- VTa₂C₃ [No. 71]: PBE mean atomic volume 11 Å³ per atom
- Cd₄SeS₂Te [No. 25]: r2SCAN mean atomic volume 29 Å³ per atom
- TiMo5 [P4/mmm]: MACE-MPA-0 (machine-learned potential) mean atomic volume 16 Å³ per atom
- AlBN2 [Pmc21]: PBE mean atomic volume 8 Å³ per atom
- Cd₂SeS [No. 115]: Stillinger-Weber (force field) mean atomic volume 26 Å³ per atom
- ZrTiGeSi3 [C2]: PET-OMat-S (machine-learned potential) mean atomic volume 16 Å³ per atom
- AlZnMn₂ [No. 123]: PBEsol mean atomic volume 13 Å³ per atom
- Ru2RhCoAl4 [Cmmm]: PET-OMat-S (machine-learned potential) mean atomic volume 13 Å³ per atom
- NiTiGe₂ [No. 31]: PBEsol mean atomic volume 14 Å³ per atom
- Al₂GaAsSb₂ [No. 44]: r2SCAN mean atomic volume 27 Å³ per atom
- Sn₃GeF₈ [No. 5]: PET-MAD-S 1.6 (machine-learned potential) mean atomic volume 18 Å³ per atom
- Cd₃Mg₅La₂ [No. 21]: PBEsol mean atomic volume 25 Å³ per atom
- m-hafnium(IV) oxide: SevenNet-l3i5 (machine-learned potential) mean atomic volume 12 Å³ per atom [expt.: volume = 11.53 Å³/atom (diffraction)]
- MoGeC₂ [No. 156]: PET-OMat-S (machine-learned potential) mean atomic volume 13 Å³ per atom
- Ni₂GeSi [No. 26]: PBE mean atomic volume 13 Å³ per atom
- Hf₃ZrO₈ [No. 21]: MACE-MPA-0 (machine-learned potential) mean atomic volume 14 Å³ per atom
- KO₃Br [No. 160]: r²SCAN+D3(BJ)-ATM mean atomic volume 17 Å³ per atom [expt.: volume = 16.95 Å³/atom (diffraction)]
- gallium(III) antimonide-I: MACE-MPA-0 (machine-learned potential) mean atomic volume 30 Å³ per atom
- SnPbSTe [Cm]: PET-MAD-S 1.6 (machine-learned potential) mean atomic volume 30 Å³ per atom
- Ge₃SnSi₂N₈ [No. 6]: PET-OMat-S (machine-learned potential) mean atomic volume 13 Å³ per atom
- TiGeO₄ [No. 65]: r2SCAN mean atomic volume 10 Å³ per atom
- Al₅Mo [No. 182]: EAM (force field) mean atomic volume 17 Å³ per atom [expt.: volume = 15.43 Å³/atom (diffraction)]
- In₆As₂SbP₃ [No. 8]: PBE mean atomic volume 25 Å³ per atom
- FeSi-type PtAl: PBEsol mean atomic volume 14 Å³ per atom
- face-centered cubic gold: EAM (force field) mean atomic volume 17 Å³ per atom [expt.: volume = 16.88 Å³/atom (293 K, diffraction)]
- SnPb₄MgSe₅S [No. 6]: PBE mean atomic volume 28 Å³ per atom
- LiTaO₃ (lithium metatantalate) [No. 12]: PBE mean atomic volume 12 Å³ per atom [expt.: LiTaO3 (R3c): volume = 10.56 Å³/atom (diffraction)]
- WZrC₂ [No. 187]: r2SCAN mean atomic volume 11 Å³ per atom
- Na3LiH8N4 [C2]: PBEsol mean atomic volume 11 Å³ per atom
- TaAlCSi [No. 160]: PET-OMat-S (machine-learned potential) mean atomic volume 13 Å³ per atom
- LiH₂OCl [No. 63]: r2SCAN mean atomic volume 11 Å³ per atom [expt.: volume = 11.10 Å³/atom (diffraction)]
- ZrSiGe₂O₈ [No. 10]: rigid-ion Morse (force field) mean atomic volume 10 Å³ per atom